1. CaMgLi in I4mm: r²SCAN resistivity from phonons at 300 K (in the basal plane) 14.17 μΩ cm, resistivity from phonons at 300 K (along c) 14.56 μΩ cm, electron-phonon coupling constant λ 0.310, electrons' mean free path at 300 K 11.06 nm
2. CdMg2SeTe2 in C222: DD-r²SCANH calculated smallest direct gap 2.059 eV
3. D019 WCo3 in P63/mmc, +1.5% biaxial strain in the (10-10) plane: CHGNet 0.3.0 (machine-learned potential) volume 12 Å³ per atom; vs experiment: unstrained WCo3 (P63/mmc): volume = 11.69 Å³/atom (diffraction)
4. chalcopyrite silver aluminum sulfide in I-42d, under uniaxial strain of -1% in the [001] direction: PET-OMAD-S (machine-learned potential) volume 21 Å³ per atom; vs experiment: unstrained AgAlS2 (I-42d): volume = 20.80 Å³/atom (diffraction)
5. BeZnI4 in I222: r²SCAN+D3(BJ) volume 37 Å³ per atom
6. ReMo3Se8 in P-6m2: PBEsol+DMFT calculated band gap 0.0 eV
7. cobalt(II) sulfide in F-43m: PET-OMat-S (machine-learned potential) volume 15 Å³ per atom; vs experiment: CoS (P63/mmc): volume = 12.66 Å³/atom (diffraction)
8. Au3In in I4/mmm: r²SCAN resistivity times mean free path, ρλ (in the basal plane) 9.086 10⁻¹⁶ Ω m², resistivity times mean free path, ρλ (along c) 10.92 10⁻¹⁶ Ω m²